Simulation summary

Formula; Symmetry; Case; observed; Theory; Remark; Result
Sn2PbTe3; Cmc2_1; temperature: 600, bands: hse06, carriers: holes, doping: 19; -; strained cells' levels (r2SCAN, without spin-orbit coupling); -; hole deformation potential 4.0 eV
V5MoGe2; P-4m2; -; -; anisotropic Eliashberg theory in PBEsol; -; critical temperature within the anisotropic Migdal–Eliashberg formalism 24.5 K
HfNb5; P-3m1; (0001) surface; -; r2SCAN+rVV10; -; E_surf 2.6 J/m^2
IrAlSi; Cmce; (110) surface; -; DFT-r2SCAN; -; E_surf 1.6 J/m^2
inverse spinel magnesium gallium oxide; P4_122; -; -; DD-RSH-CAM with spin-orbit coupling; -; computed DD-RSH-CAM direct–fundamental gap difference E_g,dir − E_g 0.12 eV
Li2LaScHg2Sb4; P-3m1; -; -; DFT-r2SCAN; -; formation energy per atom -0.7 eV atom⁻¹
Bi2Pb2In2Te; R-3m; -; -; DFT-r2SCAN; -; average volume per atom 33 A^3/atom
GaLiGeO4(111) surface; P4_122; -; -; DFT-r2SCAN; may be polar; E_surf 1.5 J/m^2
monoclinic GaAlO3; C2/m; -; -; DD-r2SCANH with spin-orbit coupling; -; DD-r²SCANH direct–fundamental gap difference E_g,dir − E_g 0.05 eV
Ti3N5; P4/nmm; -; -; DFT-r2SCAN; -; "shear modulus 95 GPa; modulus of elasticity in tension 245 GPa"
AlCo2Si; Fm-3m; -; -; DFT-r2SCAN; -; "shear modulus 123 GPa; modulus of elasticity in tension 310 GPa"
ordered Mg0.5Zn0.5S; P-4m2; -; -; DFT-r2SCAN; -; "density 3.03 g/cm^3; E_hull (compound itself excluded from the hull) 29 meV atom⁻¹; atomization energy per atom 3.56 eV atom⁻¹"
Re4W2B3(211) surface; Ima2; -; -; r2SCAN+rVV10; -; E_surf 3.4 J/m^2
Be4TeSe3; I-42m; -; -; DFT-r2SCAN; -; r2SCAN high-frequency relative permittivity 5.97
Cs5GeAs3; Pnma; temperature: 300; -; Boltzmann equation in r2SCAN; -; "BTE-calculated mean phonon thermal conductivity κ_ph at 300 K using the r²SCAN functional 0.23 W m-1 K-1; smallest eigenvalue of the κ_L tensor at 300 K (r2SCAN-BTE) 0.19 W m-1 K-1; ratio of maximum to minimum directional lattice thermal conductivity at 300 K from the Boltzmann transport equation with the r2SCAN functional 1.46; mean relative phonon linewidth at 300 K (r2SCAN) 6.8 %; r2SCAN coherence fraction κ_C/(κ_P + κ_C) at 300 K 54 %"
Pd2Cu3AgO6; Pmna; -; -; DFT-r2SCAN; -; "shear modulus 33 GPa; modulus of elasticity in tension 92 GPa"
(C2H6)(CH4)(HCl)2(PCl2F); P1; gap: G0W0; -; the Bethe-Salpeter equation (on r2SCAN's bands); -; "S_1 exciton binding energy (BSE) 2.766 eV; energy of the first bright exciton relative to the lowest singlet exciton 0.000 meV; offset above S_1 of the lowest singlet exciton that is not optically dark 0.000 meV; total oscillator strength density of the lowest-lying bright exciton 0.40 per nm³; oscillator strength of the first bright exciton along its strongest polarization direction 1.2 per nm³; energy of the lowest singlet exciton relative to the lowest triplet 1409.1 meV"
Sn2Na2S3(321) surface; I2_13; -; -; DFT-r2SCAN; -; E_surf 0.3 J/m^2
PdGeSe; Pca2_1; -; -; HSE06 with spin-orbit coupling; -; computed energy gap 0.1 eV
RhLi4H4; I4/m; -; volume 9.18 Å³/atom (diffraction); DFT-r2SCAN; -; average volume per atom 9 A^3/atom
Pr2Si2O7; P21/c; (10-3) surface; -; DFT-r2SCAN; perhaps lowered by a distortion; E_surf 1.1 J/m^2
CdSb2(110) surface; I4_122; -; -; r2SCAN+rVV10; -; E_surf 0.5 J/m^2
Y4C3; I-43d; -; -; DFT-r2SCAN; -; computed energy gap 0.8 eV
Re4PbO12; Im-3m; -; -; DFT-r2SCAN; -; "shear modulus 123 GPa; modulus of elasticity in tension 318 GPa"